DFT results

LiSr2NSe (P4/mmm) by PBEsol on HSE06 bands+SOC -> electron mobility at 300 K (mean over directions) 116.5 cm²/(V s), electron mobility at 300 K (in the basal plane) 125.3 cm²/(V s), electron mobility at 300 K (along c) 98.80 cm²/(V s)
wurtsalt ZnZrN2, at 5 GPa by PBEsol on HSE06 bands+SOC -> electron mobility at 300 K (mean over directions) 12.19 cm²/(V s), electron mobility at 300 K (in the basal plane) 17.55 cm²/(V s), electron mobility at 300 K (along c) 1.477 cm²/(V s), hole mobility at 300 K (mean over directions) 120.8 cm²/(V s), hole mobility at 300 K (in the basal plane) 150.3 cm²/(V s), hole mobility at 300 K (along c) 61.99 cm²/(V s)
GeSiO4 (#65), -1% biaxial strain in the (001) plane by PBEsol on HSE06 bands+SOC -> electron mobility at 300 K (mean over directions) 363.4 cm²/(V s), electron mobility at 300 K (in the strained plane, on average) 319.9 cm²/(V s), electron mobility at 300 K (normal to the strained plane) 450.6 cm²/(V s)
GaAl2BN4 (#82) by PBEsol on HSE06 bands+SOC -> electron mobility at 300 K (mean over directions) 593.6 cm²/(V s), electron mobility at 300 K (in the basal plane) 668.8 cm²/(V s), electron mobility at 300 K (along c) 443.2 cm²/(V s), hole mobility at 300 K (mean over directions) 81.63 cm²/(V s), hole mobility at 300 K (in the basal plane) 82.23 cm²/(V s), hole mobility at 300 K (along c) 80.45 cm²/(V s)
zinc-blende MgSe (F-43m), +1.6% biaxial strain in the (001) plane by PBEsol on HSE06 bands+SOC -> electron mobility at 300 K (mean over directions) 312.6 cm²/(V s), electron mobility at 300 K (in the strained plane, on average) 313.4 cm²/(V s), electron mobility at 300 K (normal to the strained plane) 311.0 cm²/(V s), hole mobility at 300 K (mean over directions) 19.41 cm²/(V s), hole mobility at 300 K (in the strained plane, on average) 16.46 cm²/(V s), hole mobility at 300 K (normal to the strained plane) 25.30 cm²/(V s)
YInSe3 (R3m) by PBEsol on HSE06 bands+SOC -> electron mobility at 300 K (mean over directions) 240.6 cm²/(V s), electron mobility at 300 K (in the basal plane) 243.9 cm²/(V s), electron mobility at 300 K (along c) 233.9 cm²/(V s), hole mobility at 300 K (mean over directions) 24.21 cm²/(V s), hole mobility at 300 K (in the basal plane) 31.75 cm²/(V s), hole mobility at 300 K (along c) 9.130 cm²/(V s)
CsBaAs (cesium barium arsenide) (#129) by PBEsol on HSE06 bands+SOC -> electron mobility at 300 K (mean over directions) 134.3 cm²/(V s), electron mobility at 300 K (in the basal plane) 136.8 cm²/(V s), electron mobility at 300 K (along c) 129.3 cm²/(V s)
InAlSb2 (indium aluminum antimonide) (#115), at 1 GPa by PBEsol on HSE06 bands+SOC -> electron mobility at 300 K (mean over directions) 3220 cm²/(V s), electron mobility at 300 K (in the basal plane) 3208 cm²/(V s), electron mobility at 300 K (along c) 3245 cm²/(V s), hole mobility at 300 K (mean over directions) 676.7 cm²/(V s), hole mobility at 300 K (in the basal plane) 741.7 cm²/(V s), hole mobility at 300 K (along c) 546.7 cm²/(V s) [experimental value: Al0.5In0.5Sb (alloy, F-43m) at ambient pressure: hole mobility 80 cm²/(V s) (298 K); In0.5Al0.5Sb (alloy, F-43m): hole mobility 80 cm²/(V s) (298 K, p-type)]
w-AlN by PBEsol on HSE06 bands+SOC -> electron mobility at 300 K (mean over directions) 841.5 cm²/(V s), electron mobility at 300 K (in the basal plane) 970.9 cm²/(V s), electron mobility at 300 K (along c) 582.8 cm²/(V s), hole mobility at 300 K (mean over directions) 72.69 cm²/(V s), hole mobility at 300 K (in the basal plane) 27.65 cm²/(V s), hole mobility at 300 K (along c) 162.8 cm²/(V s) [experimental value: electron mobility 426 cm²/(V s), hole mobility 14 cm²/(V s) (298 K), hole mobility 14 cm²/(V s) (wurtzite, highest value), hole mobility 14 cm²/(V s) (wurtzite, 300 K, intrinsic)]
InAlPAs (#160), at 2 GPa by PBEsol on HSE06 bands+SOC -> electron mobility at 300 K (mean over directions) 400.8 cm²/(V s), electron mobility at 300 K (in the basal plane) 352.1 cm²/(V s), electron mobility at 300 K (along c) 498.3 cm²/(V s), hole mobility at 300 K (mean over directions) 203.9 cm²/(V s), hole mobility at 300 K (in the basal plane) 255.1 cm²/(V s), hole mobility at 300 K (along c) 101.6 cm²/(V s)
MgPbSe2 (magnesium lead selenide) (#164) by PBEsol on HSE06 bands+SOC -> electron mobility at 300 K (mean over directions) 60.49 cm²/(V s), electron mobility at 300 K (in the basal plane) 41.78 cm²/(V s), electron mobility at 300 K (along c) 97.90 cm²/(V s), hole mobility at 300 K (mean over directions) 128.3 cm²/(V s), hole mobility at 300 K (in the basal plane) 94.84 cm²/(V s), hole mobility at 300 K (along c) 195.2 cm²/(V s)
InAlB2N4 (#6), -2.25% uniaxial strain along [001] by PBEsol on HSE06 bands+SOC -> electron mobility at 300 K (mean over directions) 136.3 cm²/(V s), electron mobility at 300 K (along the stress) 169.2 cm²/(V s), electron mobility at 300 K (across the stress, on average) 119.8 cm²/(V s)
CaAl2C2 (P-3m1) by PBEsol on HSE06 bands+SOC -> electron mobility at 300 K (mean over directions) 199.9 cm²/(V s), electron mobility at 300 K (in the basal plane) 264.8 cm²/(V s), electron mobility at 300 K (along c) 70.02 cm²/(V s), electron mobility at 300 K (in the strained plane, on average) 264.8 cm²/(V s), electron mobility at 300 K (normal to the strained plane) 70.02 cm²/(V s), hole mobility at 300 K (mean over directions) 80.29 cm²/(V s)
SrMgAsH (#156) by PBEsol on HSE06 bands+SOC -> electron mobility at 300 K (mean over directions) 89.36 cm²/(V s), electron mobility at 300 K (in the basal plane) 104.1 cm²/(V s), electron mobility at 300 K (along c) 59.80 cm²/(V s), hole mobility at 300 K (mean over directions) 65.62 cm²/(V s), hole mobility at 300 K (in the basal plane) 74.09 cm²/(V s), hole mobility at 300 K (along c) 48.67 cm²/(V s)
ZnWN2 (zinc tungsten nitride) (#194) by PBEsol on HSE06 bands+SOC -> electron mobility at 300 K (mean over directions) 96.73 cm²/(V s), electron mobility at 300 K (in the basal plane) 85.18 cm²/(V s), electron mobility at 300 K (along c) 119.8 cm²/(V s), electron mobility at 300 K (in the strained plane, on average) 102.5 cm²/(V s), electron mobility at 300 K (normal to the strained plane) 85.18 cm²/(V s), hole mobility at 300 K (mean over directions) 76.94 cm²/(V s)
half-Heusler HfPdSn (F-43m), -1.2% biaxial strain in the (111) plane by PBEsol on HSE06 bands+SOC -> electron mobility at 300 K (mean over directions) 234.9 cm²/(V s), electron mobility at 300 K (in the strained plane, on average) 227.4 cm²/(V s), electron mobility at 300 K (normal to the strained plane) 249.8 cm²/(V s), hole mobility at 300 K (mean over directions) 153.1 cm²/(V s), hole mobility at 300 K (in the strained plane, on average) 187.8 cm²/(V s), hole mobility at 300 K (normal to the strained plane) 83.79 cm²/(V s)
zinc-blende BeO by PBEsol on HSE06 bands+SOC -> electron mobility at 300 K (mean over directions) 854.5 cm²/(V s)
InGa2AlP4 (indium gallium aluminum phosphide) (#111), +0.5% biaxial strain in the (001) plane by PBEsol on HSE06 bands+SOC -> electron mobility at 300 K (mean over directions) 373.0 cm²/(V s), electron mobility at 300 K (in the strained plane, on average) 436.4 cm²/(V s), electron mobility at 300 K (normal to the strained plane) 246.1 cm²/(V s), hole mobility at 300 K (mean over directions) 236.5 cm²/(V s), hole mobility at 300 K (in the strained plane, on average) 205.6 cm²/(V s), hole mobility at 300 K (normal to the strained plane) 298.3 cm²/(V s)
MgZnSe2 (magnesium zinc selenide) (#115), +2.25% biaxial strain in the (001) plane by PBEsol on HSE06 bands+SOC -> electron mobility at 300 K (mean over directions) 415.2 cm²/(V s), electron mobility at 300 K (in the strained plane, on average) 417.0 cm²/(V s), electron mobility at 300 K (normal to the strained plane) 411.6 cm²/(V s), hole mobility at 300 K (mean over directions) 40.50 cm²/(V s), hole mobility at 300 K (in the strained plane, on average) 33.26 cm²/(V s), hole mobility at 300 K (normal to the strained plane) 54.97 cm²/(V s)
Al2CS (P-4m2), at 6 GPa by PBEsol on HSE06 bands+SOC -> electron mobility at 300 K (mean over directions) 997.5 cm²/(V s), electron mobility at 300 K (in the basal plane) 996.9 cm²/(V s), electron mobility at 300 K (along c) 998.9 cm²/(V s), hole mobility at 300 K (mean over directions) 192.8 cm²/(V s), hole mobility at 300 K (in the basal plane) 133.7 cm²/(V s), hole mobility at 300 K (along c) 310.9 cm²/(V s)
GeGaAsSe (P3m1) by PBEsol on HSE06 bands+SOC -> electron mobility at 300 K (mean over directions) 398.0 cm²/(V s), electron mobility at 300 K (in the basal plane) 400.8 cm²/(V s), electron mobility at 300 K (along c) 392.2 cm²/(V s), hole mobility at 300 K (mean over directions) 337.0 cm²/(V s), hole mobility at 300 K (in the basal plane) 137.9 cm²/(V s), hole mobility at 300 K (along c) 735.2 cm²/(V s)
SrCaAuP (strontium calcium gold phosphide) (#216) by PBEsol on HSE06 bands+SOC -> electron mobility at 300 K (mean over directions) 247.5 cm²/(V s), hole mobility at 300 K (mean over directions) 430.5 cm²/(V s)
CaMgSe2 (calcium magnesium selenide) (#160) by PBEsol on HSE06 bands+SOC -> electron mobility at 300 K (mean over directions) 20.81 cm²/(V s), electron mobility at 300 K (in the basal plane) 25.60 cm²/(V s), electron mobility at 300 K (along c) 11.23 cm²/(V s), hole mobility at 300 K (mean over directions) 27.33 cm²/(V s), hole mobility at 300 K (in the basal plane) 12.72 cm²/(V s), hole mobility at 300 K (along c) 56.55 cm²/(V s)
InB3N4 (Cm), -1% biaxial strain in the (001) plane by PBEsol on HSE06 bands+SOC -> electron mobility at 300 K (mean over directions) 102.6 cm²/(V s), electron mobility at 300 K (in the strained plane, on average) 76.86 cm²/(V s), electron mobility at 300 K (normal to the strained plane) 154.1 cm²/(V s), hole mobility at 300 K (mean over directions) 12.07 cm²/(V s), hole mobility at 300 K (in the strained plane, on average) 17.02 cm²/(V s), hole mobility at 300 K (normal to the strained plane) 2.171 cm²/(V s)
HfGeO4 (#65), +2% biaxial strain in the (001) plane by PBEsol on HSE06 bands+SOC -> electron mobility at 300 K (mean over directions) 199.8 cm²/(V s), electron mobility at 300 K (in the strained plane, on average) 169.1 cm²/(V s), electron mobility at 300 K (normal to the strained plane) 261.2 cm²/(V s)
Y2S2Se (Immm) by PBEsol on HSE06 bands+SOC -> electron mobility at 300 K (mean over directions) 54.94 cm²/(V s), hole mobility at 300 K (mean over directions) 28.98 cm²/(V s)
wurtzite ZnS by PBEsol on HSE06 bands+SOC -> electron mobility at 300 K (mean over directions) 432.3 cm²/(V s), electron mobility at 300 K (in the basal plane) 420.8 cm²/(V s), electron mobility at 300 K (along c) 455.4 cm²/(V s), electron mobility at 300 K (in the strained plane, on average) 438.1 cm²/(V s), electron mobility at 300 K (normal to the strained plane) 420.8 cm²/(V s), hole mobility at 300 K (mean over directions) 37.38 cm²/(V s) [experimental value: ZnS (F-43m): electron mobility 110 cm²/(V s) (295 K); ZnS (cubic, F-43m): hole mobility 0.001 m²/(V s) (298 K); ZnS (wurtzite, P63mc): electron mobility 165 cm²/(V s) (along c, drift mobility); ZnS (α, wurtzite, P63mc): electron mobility 165 cm²/(V s) (in the basal plane)]
NaSe (R3m) by PBEsol on HSE06 bands+SOC -> electron mobility at 300 K (mean over directions) 76.03 cm²/(V s), electron mobility at 300 K (in the basal plane) 61.74 cm²/(V s), electron mobility at 300 K (along c) 104.6 cm²/(V s)
MgInGaO4 (magnesium indium gallium oxide) (#160), -1% biaxial strain in the (0001) plane by PBEsol on HSE06 bands+SOC -> electron mobility at 300 K (mean over directions) 248.8 cm²/(V s), electron mobility at 300 K (in the strained plane, on average) 270.4 cm²/(V s), electron mobility at 300 K (normal to the strained plane) 205.4 cm²/(V s)
Ba2PtSe (barium platinum selenide) (#166) by PBEsol on HSE06 bands+SOC -> electron mobility at 300 K (mean over directions) 71.65 cm²/(V s), electron mobility at 300 K (in the basal plane) 70.69 cm²/(V s), electron mobility at 300 K (along c) 73.57 cm²/(V s), hole mobility at 300 K (mean over directions) 43.03 cm²/(V s), hole mobility at 300 K (in the basal plane) 32.81 cm²/(V s), hole mobility at 300 K (along c) 63.46 cm²/(V s)
LiRhS2 (lithium rhodium sulfide) (#164) by PBEsol on HSE06 bands+SOC -> electron mobility at 300 K (mean over directions) 60.60 cm²/(V s), electron mobility at 300 K (in the basal plane) 71.63 cm²/(V s), electron mobility at 300 K (along c) 38.52 cm²/(V s)
ScAlN2 (scandium aluminum nitride) (#12) by PBEsol on HSE06 bands+SOC -> electron mobility at 300 K (mean over directions) 282.3 cm²/(V s), hole mobility at 300 K (mean over directions) 193.5 cm²/(V s)